First-principles data

PET-OMat-S (machine-learned potential) predicts that SnSi4C5 [P3m1] has an isotropic shear modulus μ (Hill approximation) of 150.3 GPa, a Hill-averaged Young's modulus of 352.3 GPa, a C11 of 388.1 GPa, a C12 of 81.50 GPa, a C13 of 51.34 GPa and a C33 of 468.4 GPa. In the lab, SnIn (phase not stated) shows a band gap of 0 eV (a metal, no gap). DFT (PBEsol) gives SnIn [C2/m] a calculated band gap of 0.00 eV. In experiments on unstrained CuGaSe2 (I-42d), the band gap is 1.7 eV (experimental value quoted from Samanta). HSE06 hybrid DFT gives chalcopyrite CuGaSe2 (+1% axial strain along [001] at fixed cross-section) a calculated smallest valence-to-conduction band gap at the same k-point of 1.322 eV. DFT-LDA predicts that monoclinic N8Si3Sn3 [Pm] (under biaxial strain of -1.2% in the (010) plane) has an electron effective mass of 0.33 mₑ. PBE+D3(BJ) predicts that trigonal Ga3InSSe3 [P3m1] (pressure: 4 GPa) has a calculated band gap of 0.76 eV. Experiment gives HfO4Ti (orthorhombic, Pbcn) an optical gap of 3.42 eV (film, as deposited, indirect allowed transition, XPS Hf:Ti 0.48:0.52, optical absorption). GW (G0W0@PBE) predicts that tetragonal HfO4Ti [P-4m2] (at the lattice parameters of HfZrO4) has a calculated band gap of 3.40 eV. HSE06@PBE predicts that orthorhombic AsNbO10Ta2 [Amm2] (under biaxial strain of -1.5% in the (001) plane) has a calculated smallest valence-to-conduction band gap at the same k-point of 5.252 eV. DFT-LDA gives orthorhombic O4TiW [Cmmm] (under biaxial strain of -2% in the (010) plane) a mean density of states in a window of roughly ±0.2 eV centred on E_F of 0.570 states/eV per atom. SCAN predicts that trigonal BiCsMo2O8 [P-3m1] (remark: doubtful) has an orientationally averaged effective hole mass (harmonic average) of 1.989 mₑ. Measurements on In2Te5 (C2/c) find a volume of 35.19 Å³/atom (diffraction). PET-MAD-S 1.6 (machine-learned potential) gives tetragonal In2Te5 [I4/m] an average volume per atom of 36.1 A^3/atom. SevenNet-l3i5+D3(BJ) (machine-learned potential) gives HfSSe [P3m1] a wavenumber of the lowest-lying optical phonon at the Brillouin zone centre (negative if imaginary) of 114.3 cm⁻¹. PBE+D3(BJ) predicts that PbGeP2 [P3m1] (-3.6% biaxial strain in the (0001) plane) has an average volume per atom of 25.2 A^3/atom. DFT (PBEsol) predicts that trigonal Cu2MnN2 [P-3m1] (remark: without LO-TO splitting) has a highest-frequency Γ mode without LO–TO splitting of 571 cm⁻¹. PET-MAD-S 1.6 (machine-learned potential) predicts that a two-dimensional crystal of NiO2 (under an in-plane biaxial strain of +1.5%) (remark: without LO-TO splitting) has a highest-frequency Γ mode without LO–TO splitting of 650 cm⁻¹. rSCAN predicts that trigonal LaO3Y [P3m1] (pressure: 7.5 GPa) has a calculated smallest valence-to-conduction band gap at the same k-point of 4.862 eV. DFT-LDA predicts that rhombohedral C2CrHf [R-3m] (at the lattice parameters of CrNbC2) has a magnetization M of 0.11 Bohr magnetons per atom. DFT (PBEsol) predicts that wurtzite InP [P6_3mc] (+4.5% axial strain along [0001] at fixed cross-section) has an energy difference ΔE with respect to the unstrained lattice of 18.81 meV per atom and a σ_uniaxial (tensile > 0) of 5.422 GPa. vdW-DF2 predicts that orthorhombic Cl2INaO2 [Cmcm] has a calculated smallest valence-to-conduction band gap at the same k-point of 1.545 eV. DFT (PBEsol) gives Mo2Co2NiSi4 [P3m1] (+1.5% biaxial strain in the (0001) plane) an a of 3.802 Å, a c-axis length of 9.817 Å, a crystal density of 6.496 g/cc, a ⟨d_NN⟩ of 2.322 Å, a min. Si–1NN distance of 2.273 Å and a distance from Si to its farthest first-shell neighbor of 2.774 Å. HSE03 gives a two-dimensional crystal of MoTe4W (uniaxial Δa/a_0 = +3%, with a the shortest lattice vector) (remark: doubtful: the k-points may have missed a band edge, or a crossing of bands) a calculated band gap of 1.26 eV. Measurements on GeO2 (P3221) find a band gap of 6.6 eV (hexagonal, quartz type). HSE06 hybrid DFT gives quartz-type GeO2 a calculated smallest valence-to-conduction band gap at the same k-point of 5.187 eV. DFT-LDA predicts that hexagonal Ge2Y [P6/mmm] has an average volume per atom of 20.4 A^3/atom. DFT (PBE) predicts that tetragonal O6PbSrTi2 [P4/mmm] (remark: doubtful) has an electron effective mass of 0.65 mₑ. DFT (PBEsol) gives SiGe2C [P-4m2] (+1.5% uniaxial strain along [100], other dimensions held) (remark: without LO-TO splitting) a highest-frequency Γ mode without LO–TO splitting of 566 cm⁻¹.